First-principles data

rock-salt TiN (Fm-3m) by AM05 → net moment 0.0 μB per atom
Ga3 Sc5 (P6$_{3}$/mcm) by vdW-DF2 → net moment 0.0 μB per atom
Eu1 Ge1 K1 S4 (P2$_{1}$) by BLYP → net moment 0.9 μB per atom
chalcocyanite (CuSO$_{4}$) by DFT (PBEsol) (remark: in its own antiferromagnetic order) → net moment 0.0 μB per atom
CuAl2-type FeGe$_{2}$ by rev-vdW-DF2 (remark: in its own antiferromagnetic order) → net moment 0.0 μB per atom
As1 Fe2 (P4/nmm) by r²SCANh (remark: in its own antiferromagnetic order) → net moment 0.0 μB per atom
Fe2VSn (Fm-3m) by vdW-DF-cx (remark: in its own antiferromagnetic order) → net moment 0.0 μB per atom
Co2 Ga1 V1 (Fm-3m) by r²SCANh → net moment 0.5 μB per atom [measured: saturation moment per atom 0.48 μB]
Ba1 Cu1 O5 Tm2 (Pnma) by HSEsol (remark: in its own antiferromagnetic order; 4f moments left out) → net moment 0.0 μB per atom
Cl1 Fe1 O1 (Pmmn) by optB86b-vdW (remark: in its own antiferromagnetic order) → net moment 0.0 μB per atom
spinel LiTi$_{2}$O$_{4}$ by optB88-vdW → net moment 0.0 μB per atom
Ce3Al (P63/mmc) by DFT (r2SCAN) (remark: in its own antiferromagnetic order) → net moment 0.0 μB per atom